First-principles data

At the optB88-vdW level, Ti3CN2(010) surface [Immm, no. 71] (4.2 Å film) shows a work function of 3.23 eV.
According to hybrid DFT (HSE06), Sc3In2Ga3BAl3N12 [P3, no. 143] has a calculated band gap of 2.85 eV.
According to PET-OMat-S (machine-learned potential), In3Sb2P [I-4m2, no. 119] (remark: doubtful: the cell and its end members may not have kept one structure) has an energy of mixing from InSb and InP in the F-43m structure of 37.27 meV/atom.
At the PBE+D3(BJ) level, MgZnO2(10-10) surface [R-3m, no. 166] (3.5 Å film) shows a surface energy of 2.08 J/m2.
According to vdW-DF, alpha′-CoFe(110) surface (9.9 Å film) has a work function of 4.43 eV.
According to DFT (PBE), InAlO3 [Cm, no. 8] has a formation energy of -2.10 eV/atom.
Experimentally, bulk SrHfO3 (cubic perovskite, Pm-3m) has a band gap of 6.1 eV. According to vdW-DF-C09, tetragonal perovskite SrHfO3(100) surface (8.6 Å film) has a calculated band gap of 3.76 eV.
As measured, Ga2AsP (alloy, F-43m) has a band gap of 2.0 eV (300 K). At the GW (G0W0@PBE) level, CuAu-ordered Ga2AsP shows a calculated band gap of 1.53 eV.
According to DFT (LDA), the neutral Eu self-interstitial in skutterudite EuRu4P12 (34-atom cell) has a net spin moment of the cell of 18.6 μB and a largest spin moment on one atom of 6.554 μB.
At the DFT (PBE) level, PdSeS [P21/c, no. 14] (remark: doubtful: it includes the strain energy of another functional's geometry) shows a formation energy of -0.22 eV/atom.
According to DFT (PBE), the (110) surface of W2GeSi3 [P4mm] (9.2 Å film) has a mean distance to the nearest neighbour of 2.535 Å, a distance between the film's outermost nuclei of 7.509 Å and a shortest distance between two atoms of 2.463 Å.
According to PBE+rVV10L, Ti3MoCN(010) surface [Imm2, no. 44] (4.2 Å film) has a density of states within about 0.2 eV of the Fermi level of 0.837 states/eV per atom.
At the DFT (PBE) level, Se substituting for Br in a sheet of Y2C2IBr (1 in 4) shows a density of states within about 0.4 eV of the Fermi level of 0.252 states/eV per atom.
According to PET-OMat-S (machine-learned potential), Ni2GaAs(100) surface [Pmn21, no. 31] (3.5 Å film) has a surface energy of 0.92 J/m2.
At the DFT (PBEsol) level, a Hf dopant on a Zr site in ZrCuSi2 [P4/nmm, no. 129] (12.5% Hf) shows a density of states within about 0.4 eV of the Fermi level of 0.393 states/eV per atom.
According to DFT (LDA), a nanosheet of In2SeS [P3m1, no. 156] (2 layers) has a calculated smallest direct gap of 1.040 eV.
According to DFT (PBE), neutral O in an interstitial position in HfNbN2 [P3m1, no. 156] (36-atom cell, from the pure elements) (remark: doubtful: it includes the strain energy of another functional's geometry) has a formation energy of 0.38 eV.
According to MACE-MPA-0 (machine-learned potential), W6C5 [C2/m, no. 12] has a volume of 11.2 Å³/atom.
Measurements on BN (hexagonal (h-BN), P63/mmc) find a smallest direct gap of 6.45 eV (film, doped, 300 K, photocurrent excitation spectroscopy). At the DFT (LDA) level, a sheet of BN [P-6m2] (5 layers) shows a calculated smallest direct gap of 4.358 eV.
According to DFT (PBEsol), Sc2InN3(10-10) surface [P-3m1, no. 164] (8.5 Å film) has an electron affinity of 3.49 eV.
According to CHGNet 0.3.0 (machine-learned potential), Mo3InSe3 [P63/m, no. 176] has a volume of 23.2 Å³/atom.
According to RPBE, In substituting for Si in TaSiC2 [P63mc] (1 in 8) (remark: doubtful: it includes the strain energy of another functional's geometry) has a substitution energy of 1.73 eV.
According to DFT (PBEsol), Al3GaN4 [P-43m, no. 215] has a shear modulus (Hill average) of 115.7 GPa, a Young's modulus (Hill average) of 290.7 GPa, an energy of mixing from GaN and AlN in the F-43m structure of 0.704 meV/atom, a Poisson's ratio (Hill average) of 0.256, a Vickers hardness (empirical estimate) of 17.47 GPa and a longitudinal speed of sound in a polycrystal of 9.382 km/s.
At the HSE06@PBE level, AgTlTe [Pnma, no. 62] shows a calculated widest gap near the Fermi level of 1.100 eV and a calculated gap between filled and empty levels of 1.100 eV.